Calculated properties

hexagonal zirconium niobium silicide ZrNbSi<sub>2</sub> (P-6m2, hexagonal), at 5 GPa by DFT-LDA -> volume 17 A^3/atom
Ba3SSe2 (Immm) by PET-OMAD-S (machine-learned potential) -> volume 34 A^3/atom
tetragonal CO<sub>2</sub> (P4<sub>2</sub>/mnm, tetragonal) by HSE06+D3 (remark: doubtful: two programs disagree under rVV10) -> volume 15 A^3/atom; vs observed: CO2 (Pa-3): volume = 14.82 Å³/atom (150 K, diffraction)
tetragonal strontium calcium tin oxide Sr<sub>2</sub>CaSnO (P4/mmm, tetragonal) by SOGGA11-X -> volume 26 A^3/atom
trigonal rubidium lithium molybdenum oxide RbLiMoO<sub>4</sub> (P31c, trigonal), +1% biaxial strain in the (0001) plane by DFT (PBEsol) -> volume 18 A^3/atom
orthorhombic NbNi<sub>3</sub> intermetallic (Pmmn, orthorhombic) by SG4 -> volume 12 A^3/atom; vs observed: volume = 12.44 Å³/atom (diffraction)
rhombohedral yttrium tungsten oxide Y<sub>6</sub>WO<sub>12</sub> (R-3, rhombohedral), at 8 GPa by DFT (PBEsol) -> volume 13 A^3/atom; vs observed: Y6WO12 (R-3) at ambient pressure: volume = 13.48 Å³/atom (diffraction)
orthorhombic lanthanum copper oxide La<sub>2</sub>Cu<sub>2</sub>O<sub>5</sub> (Pbam, orthorhombic), -2.4% biaxial strain in the (001) plane by DFT (PBEsol) -> volume 12 A^3/atom; vs observed: unstrained La2Cu2O5 (Pbam): volume = 12.44 Å³/atom (10 K, diffraction)
orthorhombic CrAgNi<sub>2</sub> intermetallic (F222, orthorhombic) by MACE-MPA-0 (machine-learned potential) -> volume 13 A^3/atom
orthorhombic titanium telluride TiTe<sub>2</sub> (Cmce, orthorhombic) by r2SCAN+rVV10 -> volume 28 A^3/atom; vs observed: TiTe2 (P-3m1): volume = 26.76 Å³/atom (diffraction)
Hg3S2Se (P63mc) by DFT (r2SCAN) -> volume 27 A^3/atom
cubic lithium barium cobalt hydride LiBaCoH<sub>6</sub> (F-43m, cubic) by MACE-MPA-0 (machine-learned potential) -> volume 12 A^3/atom
tetragonal WNi<sub>5</sub>Al<sub>4</sub> intermetallic (P4/mmm, tetragonal) by DFT (PBEsol) -> volume 12 A^3/atom
rhombohedral Co<sub>2</sub>Ag<sub>2</sub>Cu<sub>3</sub> intermetallic (R3m, rhombohedral) by EAM (force field) -> volume 13 A^3/atom
monoclinic lead cadmium sulfide PbCd<sub>2</sub>S<sub>3</sub> (C2/c, monoclinic) by DFT (PBEsol) -> volume 22 A^3/atom
trigonal tantalum molybdenum nitride Ta<sub>3</sub>MoN<sub>2</sub> (P3m1, trigonal), +3% biaxial strain in the (0001) plane by DFT (r2SCAN) -> volume 13 A^3/atom